optB86b-vdW run on TiPd3Zn2 (P4/mmm) finished: magnetic moment per atom = 0.05 μB/atom
HSEsol run on tetragonal Ag-Ga-Sn compound AgGaSn2 (P4/mmm) finished: calculated band gap Eg = 0.00 eV
r2SCAN-L run on ScNiRh2B2 (Cccm) finished: volume = 12.0 Å³ per atom
LDA run on RbAlPH (P63mc), -3% biaxial strain in the (0001) plane finished: lowest optical phonon frequency at Γ (imaginary shown as negative) = 66.57 cm⁻¹
PBEsol run on tetragonal TlInTe2 (I4/mcm) finished: volume = 31.5 Å³ per atom; vs experiment: volume 32.28 Å³/atom (diffraction)
WC run on zinc-blende SiGe (F-43m), +2.4% axial strain in the [001] direction finished: calculated minimum direct band gap = 1.321 eV
PET-OMat-S (machine-learned potential) run on LaNi2Ga2 (I4/mmm) finished: volume = 17.8 Å³ per atom
r2SCAN run on orthorhombic Nb-W-Al compound NbWAl (Fmm2) finished: DOS near EF (about ±0.2 eV) = 0.413 states/eV per atom
PBEsol run on Lu2Ir3Ga (R-3m) (remark: without LO-TO splitting) finished: highest phonon wavenumber at q = 0 (without LO–TO splitting) = 300 cm⁻¹
r2SCAN+D3(BJ) run on Cd3SnSe4 (I-42m) finished: calculated minimum direct band gap = 1.786 eV
HSE06 run on tetragonal Ca-Al-Ga compound CaAl2Ga4 (I4/mmm) finished: enthalpy of formation = -0.15 eV/atom
PBEsol run on orthorhombic GaBNAs (Pmc21), using the GaBNP cell parameters finished: calculated band gap Eg = 0.00 eV
r2SCAN run on hexagonal Mg2ZnTe3 (magnesium zinc telluride) (P63/mcm) finished: calculated minimum direct band gap = 1.379 eV
r2SCAN run on tetragonal RbScO2 (rubidium scandium oxide) (P4/nmm), external pressure of 3 GPa finished: calculated band gap Eg = 4.13 eV
PBEsol run on trigonal NaCu3Se2 (sodium copper selenide) (P-3m1) finished: elastic stiffness constant C13 = 16.46 GPa, elastic stiffness constant C33 = 27.16 GPa, elastic stiffness constant C44 = 15.07 GPa, Poisson's ratio (Hill) = 0.271, longitudinal acoustic velocity (polycrystalline average) = 3.044 km/s, polycrystalline transverse sound velocity = 1.705 km/s
PBEsol run on luzonite-type InGa3P4 (P-43m) finished: volume = 21.3 Å³ per atom
HSE06 run on tetragonal Rb2CdF2Cl2 (I4/mmm), external pressure of 4.5 GPa finished: lowest optical phonon frequency at Γ (imaginary shown as negative) = 57.86 cm⁻¹
r2SCAN run on hexagonal LaCuSi (lanthanum copper silicide) (P63/mmc), -4.5% axial strain in the [11-20] direction finished: lowest optical phonon frequency at Γ (imaginary shown as negative) = 75.94 cm⁻¹
GFN1-xTB (tight binding) run on monoclinic In4Al2NP5 (Pm) (remark: without LO-TO splitting) finished: highest phonon wavenumber at q = 0 (without LO–TO splitting) = 415 cm⁻¹
PBEsol run on rhombohedral silver indium selenide (R-3m), -1.5% axial strain in the [1-100] direction (remark: without LO-TO splitting) finished: highest phonon wavenumber at q = 0 (without LO–TO splitting) = 166 cm⁻¹; vs experiment: unstrained AgInSe2 (I-42d): highest zone-centre phonon 219 cm⁻¹ (single crystal, polarised far-infrared reflectivity at room temperature)
mBEEF run on β-cristobalite silica (I-42d), +1% axial strain in the [110] direction finished: strain energy = 0.096 meV per atom, stress along the uniaxial loading direction (positive for tension) = 0.574 GPa
r2SCAN+rVV10 run on orthorhombic In3Al2NAs4 (Imm2) finished: calculated band gap Eg = 0.00 eV
PET-OMAD-S (machine-learned potential) run on cubic Na3AgBr3I (Pm-3m) finished: volume = 26.6 Å³ per atom
PBEsol run on rhombohedral Zn2BiS (zinc bismuth sulfide) (R-3m) finished: enthalpy of formation = -0.19 eV/atom
MS2 run on hexagonal rhodium monoboride (P-6m2) finished: DOS near EF (about ±0.2 eV) = 0.315 states/eV per atom, average Fermi velocity = 3.209 10⁵ m/s, Drude plasma energy ħω_p averaged over directions = 3.262 eV, ab-plane unscreened plasma frequency = 3.520 eV, orientationally averaged ρλ figure of merit = 17.10 10⁻¹⁶ Ω m², basal-plane ρλ = 14.88 10⁻¹⁶ Ω m²
r2SCAN run on Pt4Sn3SiS4 (P1) finished: enthalpy of formation = -0.69 eV/atom
r2SCAN run on Mg2Cd3S4Se (R3m), +1.5% biaxial strain in the (10-10) plane, other dimensions held finished: strain energy = 4.470 meV per atom, mean biaxial stress (tension positive) = 1.853 GPa
AM05 run on tetragonal Rh-Ag-Zn compound Rh2AgZn3 (P4/mmm) finished: volume = 13.8 Å³ per atom
PBEsol run on monoclinic Zr6Al2GaC3 (zirconium aluminum gallium carbide) (C2/m) finished: volume = 16.8 Å³ per atom
r2SCAN run on tetragonal La-Cu-Au compound La10CuAu (I4/mmm) finished: volume = 32.9 Å³ per atom
LDA run on trigonal HfZr4WN6 (hafnium zirconium tungsten nitride) (P3m1) finished: volume = 11.2 Å³ per atom
PET-OMAD-S (machine-learned potential) run on hexagonal Ba2Al3Si (barium aluminum silicide) (P-6m2) (remark: without LO-TO splitting) finished: highest phonon wavenumber at q = 0 (without LO–TO splitting) = 354 cm⁻¹